Calculated properties

rhombohedral InBiTe₂ (R3̄m, rhombohedral)
functional: r²SCAN+D3(BJ)
volume per atom: 32.7 Å^3/atom

monoclinic Ca₂Mg₄Se₃S₃ (P2/c, monoclinic), m/n superlattice, m = 2, n = 2
functional: GGA-PBEsol
volume per atom: 20.4 Å^3/atom

NbMoRu2Co2 (P-6m2), 1 + 1 superlattice
functional: GGA-PBEsol
volume per atom: 13.1 Å^3/atom

B2 MoW (Pm3̄m, cubic), m/n superlattice, m = 1, n = 1
functional: GGA-PBEsol
volume per atom: 15.5 Å^3/atom

tetragonal BaCaAu₆Ga₂ (P4mm, tetragonal), m/n superlattice, m = 1, n = 1
functional: GGA-PBEsol
volume per atom: 22.1 Å^3/atom

orthorhombic ZrTiGe₂ (Pmma, orthorhombic)
functional: DFT-LDA
volume per atom: 16.8 Å^3/atom

orthorhombic BaPdRuSiGe (C222, orthorhombic), m/n superlattice, m = 2, n = 2
functional: DFT-LDA
volume per atom: 19.9 Å^3/atom

A15 W3Si (Pm-3n)
functional: r²SCAN+D3(BJ)-ATM+SOC
volume per atom: 14.7 Å^3/atom

trigonal Zr₃Ti₃CN₂ (P3̄1m, trigonal), m/n superlattice, m = 2, n = 2
functional: MACE-MPA-0 (machine-learned potential)
volume per atom: 14.6 Å^3/atom

tetragonal PtAlIn (P4/nmm, tetragonal), m/n superlattice, m = 1, n = 1
functional: HSE
volume per atom: 19.4 Å^3/atom

rhombohedral Al₂PSb (R3̄m, rhombohedral)
functional: SevenNet-l3i5 (machine-learned potential)
volume per atom: 19.6 Å^3/atom

β-W-type Nb₃In
functional: r²SCAN
volume per atom: 18.7 Å^3/atom
measured: volume = 18.64 Å³/atom (diffraction)